Mg3CdTe4 (space group P-43m), spin polarisation off by r2SCAN+rVV10 -> computed band-gap energy 2.41 eV; vs lab value: Mg3CdTe4 (alloy, F-43m): band gap 2.8 eV (film)
Bi12MnIn3O28 (space group P1) by r2SCANh -> computed band-gap energy 1.00 eV
CsBiF6 (space group Fm-3m) by hybrid DFT (HSE06) -> computed band-gap energy 5.67 eV
Fe2Ni5Al (space group I4/mmm) by DFT (r2SCAN) -> computed band-gap energy 0.00 eV
Ca2Ge7O16 (space group P-4b2) by DFT (r2SCAN) -> computed band-gap energy 3.85 eV; vs lab value: optical gap 5.5 eV (powder, diffuse reflectance)
MnAl15Sb12As4 (space group R3m) by hybrid DFT (HSE06) -> computed band-gap energy 0.00 eV
Cd24Zn7CoO32 (space group Cm) by hybrid DFT (HSE06) -> computed band-gap energy 0.00 eV
BaFeF4 (space group Cmc21) by hybrid DFT (HSE06) -> computed band-gap energy 4.01 eV